LiIr (P-6m2): calculated and measured properties

Volume: calculated: PBEsol 13.14 Å³/atom; AM05 13.16 Å³/atom; CHGNet 0.3.0 (machine-learned potential) 13.62 Å³/atom; PET-OMAD-S (machine-learned potential) 13.13 Å³/atom; r2SCAN 13.25 Å³/atom; vdW-DF-cx 13.26 Å³/atom; LDA 12.74 Å³/atom; r2SCAN+rVV10 13.13 Å³/atom; vdW-DF 13.83 Å³/atom; OFR2 13.2 Å³/atom; PBE 13.52 Å³/atom; revTPSS 13.18 Å³/atom; SCAN 12.9 Å³/atom; rev-vdW-DF2 13.36 Å³/atom | experiment: 13.36 Å³/atom (diffraction)
Lattice constant a: calculated: PBEsol 2.638 Å; PBE 2.666 Å | experiment: 2.65 Å (hexagonal, isostructural to LiRh (P-6m2), powder XRD); 2.649 Å (diffraction)
Lattice constant c: calculated: PBEsol 4.364 Å; PBE 4.392 Å | experiment: 4.397 Å (diffraction); 4.399 Å (hexagonal, isostructural to LiRh (P-6m2), powder XRD)